Simulation summary

| Compound | Symmetry | System | Functional | Result | measured |
|---|---|---|---|---|---|
| MoP | P-6m2 | +2% biaxial strain in the (11-20) plane, other dimensions held | HSE06 | DOS near EF (about ±0.2 eV) 0.302 states/eV per atom; mean Fermi velocity ⟨vF⟩ 7.601 10⁵ m/s; E_strain 21.54 meV per atom; average in-plane stress (σxx + σyy)/2 (tensile > 0) 11.76 GPa | - |
| rhombohedral Al2As7B3Ga2 | No. 160 | - | MACE-MPA-0 (machine-learned potential) | bulk modulus 73 GPa | - |
| BaNiF6 | R-3m | +4.5% biaxial strain in the (0001) plane | LDA | V/N 13.4 A^3/atom | - |
| monoclinic Ca2O7Sb2 | No. 4 | - | LDA | calculated E_gap 0.72 eV | Ca2O7Sb2 (weberite, Imma): band gap = 3.9 eV |
| tetragonal Al5Cu3NiPt | No. 99 | - | BEEF-vdW | DOS near EF (about ±0.2 eV) 0.233 states/eV per atom | - |
| monoclinic LuMg3N3O3Sc2 | No. 12 | - | r²SCAN | E_f -2.46 eV/atom | - |
| trigonal Co5IrNi4 | No. 156 | - | MACE-MPA-0 (machine-learned potential) | bulk modulus 214 GPa | - |
| trigonal SiW2 | No. 162 | - | LAK | DOS near EF (about ±0.2 eV) 0.387 states/eV per atom | - |
| orthorhombic O7Sr2Ta2 | No. 36 | [010] axis strained uniaxially by +1.5% | PBEsol | V/N 14.1 A^3/atom | unstrained O7Sr2Ta2 (Cmc21): volume = 13.84 Å³/atom (diffraction) |
| AuBiS | P1 | - | PET-OMat-S (machine-learned potential) | V/N 28.5 A^3/atom | - |
| bilayer nickelate La3Ni2O6 | - | - | PBEsol | V/N 13.4 A^3/atom | volume = 13.83 Å³/atom (298 K, diffraction) |
| trigonal P4S7Sn | No. 164 | - | vdW-DF-cx | calculated E_gap 0.00 eV | - |